Calculations on In₃Ga [No. 139] with optB88-vdW yield a density of states within about 0.2 eV of the Fermi level of 0.492 states/eV per atom. Calculations on Sc2AlN3 [Immm] (+2.4% uniaxial strain along [010]) with HSE06 hybrid DFT yield a lattice constant a of 3.050 Å, a lattice constant b of 4.539 Å, a lattice constant c of 9.135 Å, a density of 4.173 g/cm³, a mean distance to the nearest neighbour of 2.117 Å and a shortest distance from Al to its first shell of neighbours of 2.080 Å. Calculations on MnInCd [No. 47] (in the unit cell of MnInAl) with HSE06 hybrid DFT yield a calculated band gap of 0.00 eV. With WC, we obtain for Ga₄BAs₃Sb₂ [No. 160] (in the unit cell of Al₄BAs₃Sb₂) a density of states within about 0.2 eV of the Fermi level of 0.053 states/eV per atom. With PET-MAD-S 1.6 (machine-learned potential), we obtain for Ag₄Al [No. 12] a shear modulus (Hill average) of 16.70 GPa, a Young's modulus (Hill average) of 46.87 GPa, a Poisson's ratio (Hill average) of 0.403, a longitudinal speed of sound in a polycrystal of 3.380 km/s, a transverse speed of sound in a polycrystal of 1.362 km/s and an elastic Debye temperature of 178.9 K. Calculations on Ta₇Pt [No. 139] (under uniaxial strain of -1% in the [100] direction) with EAM (force field) yield a lowest optical phonon at the zone centre (negative if imaginary) of 82.26 cm⁻¹. Calculations on Cs₂Mg₃Zr₂S₈ [No. 2] with DFT (PBEsol) yield a shear modulus (Hill average) of 13.63 GPa, a Young's modulus (Hill average) of 34.47 GPa, a Poisson's ratio (Hill average) of 0.264, a longitudinal speed of sound in a polycrystal of 3.651 km/s and a transverse speed of sound in a polycrystal of 2.067 km/s. With DFT (PBEsol), we obtain for NbNi₆Ga [No. 123] a resistivity at 300 K of 18.3 μΩ cm. Calculations on Sn₃Ge₃C₄ [No. 160] with r2SCAN meta-GGA yield a density of 5.988 g/cm³, a mean distance to the nearest neighbour of 2.070 Å, a lattice constant a of 3.126 Å, a lattice constant c of 61.16 Å and a mean distance from the C site to its 4 nearest neighbours of 1.966 Å. With rMS-RPBEl, we obtain for LaPtSn [No. 187] (biaxial ε_∥ = -2.4%, (11-20) plane) a density of states within about 0.2 eV of the Fermi level of 0.467 states/eV per atom, a mean Fermi velocity of 4.594 10⁵ m/s and a mean in-plane stress, positive in tension of -2.407 GPa. Calculations on Sc₆AlN₇ [No. 71] with DFT (PBEsol) yield a bulk modulus of 216 GPa. With r2SCAN meta-GGA, we obtain for Na2MgGeTe4 [I-42m] (remark: without LO-TO splitting) a highest zone-center phonon frequency of 267 cm⁻¹. Calculations on InGaN₂ [No. 156] with GW (G0W0@PBEsol) yield a calculated band gap of 1.06 eV. In the lab, In0.5Ga0.5N (alloy, wurtzite, P63mc) shows a band gap of 1.75 eV (film, 295 K, optical absorption). Calculations on V3Mo3Sn2 [R32] with DFT (PBEsol) (remark: without LO-TO splitting) yield a highest zone-center phonon frequency of 266 cm⁻¹. With HSE06 hybrid DFT, we obtain for BaWF₆ [No. 166] (remark: doubtful: a missing or small moment may come from starting with too little spin, or none) a calculated smallest direct gap of 1.650 eV. Calculations on Cd₂AgSn [No. 216] with DFT (PBEsol) yield a density of 8.712 g/cm³, a mean distance to the nearest neighbour of 3.035 Å, a lattice constant a of 7.008 Å and a mean distance from the Cd site to its 8 nearest neighbours of 3.035 Å. With PET-MAD-S 1.6 (machine-learned potential), we obtain for Ga₃Al₃P₂Sb₄ [No. 156] a volume of 26.1 Å³ per atom. Calculations on NaCdAsO₄ [No. 82] with r2SCAN+D4 yield a formation energy of -1.55 eV per atom. Calculations on tetradymite-type Bi₂Se₂Te ([1-100], [11-20] shear strain component = +3.6%) with optB86b-vdW (remark: without LO-TO splitting) yield a highest zone-center phonon frequency of 166 cm⁻¹. When unstrained Bi2Se2Te (rhombohedral tetradymite-type, R-3m) is measured, the highest zone-centre phonon is 159 cm⁻¹ (300 K, polarised micro-Raman). Calculations on VMoSi₃Ge [No. 8] with PET-MAD-S 1.6 (machine-learned potential) yield a volume of 13.3 Å³ per atom. Calculations on Ga₃P₂As [No. 31] with r2SCAN meta-GGA yield a transverse speed of sound in a polycrystal of 3.461 km/s and an elastic Debye temperature of 413.4 K. Calculations on SrNi₂Al [No. 166] with HSE12 (remark: without LO-TO splitting) yield a highest zone-center phonon frequency of 333 cm⁻¹. Calculations on BaYAuTe₃ [No. 11] with PET-OMAD-S (machine-learned potential) yield a bulk modulus of 37 GPa. Calculations on VRh [No. 65] (under biaxial strain of +4.5% in the (100) plane, other dimensions fixed) with SevenNet-0 (machine-learned potential) (remark: without LO-TO splitting) yield a highest zone-center phonon frequency of 233 cm⁻¹. With CHGNet 0.3.0 (machine-learned potential), we obtain for V₂MoO₈ [No. 35] (biaxial ε_∥ = +2%, (001) plane) an energy relative to the unstrained cell of 9.257 meV/atom and a mean in-plane stress, positive in tension of 5.163 GPa. Calculations on Hg₂InAlI₄ [No. 1] (biaxial ε_∥ = +0.75%, (001) plane) with optB88-vdW yield a calculated smallest direct gap of 1.936 eV. Calculations on BaNiSn₃ [No. 107] (biaxial ε_∥ = -2%, (001) plane) with r2SCAN meta-GGA yield a density of states within about 0.2 eV of the Fermi level of 0.331 states/eV per atom, an energy relative to the unstrained cell of 8.292 meV/atom and a mean in-plane stress, positive in tension of -2.671 GPa. Calculations on Au₂ZnSnS₄ [No. 121] with N12-SX yield a mean electron effective mass of 0.08 electron masses. Calculations on CaZnSn [P63/mmc] with DFT-LDA yield a formation energy of -0.53 eV per atom. Calculations on Hg₂Cd₃S₄Se [No. 160] (biaxial ε_∥ = +1%, (0001) plane) with DFT-LDA yield an energy relative to the unstrained cell of 1.503 meV/atom and a mean in-plane stress, positive in tension of 0.951 GPa. Calculations on Nb₅Ga [No. 10] (under uniaxial strain of -1.5% in the [100] direction) with r2SCAN meta-GGA yield a lowest optical phonon at the zone centre (negative if imaginary) of 104.2 cm⁻¹. Calculations on LuScAs₂O₈ [No. 119] ([001], [100] shear strain component = +3%) with DFT-LDA yield an energy relative to the unstrained cell of 2.600 meV/atom and a shear stress of 2.344 GPa.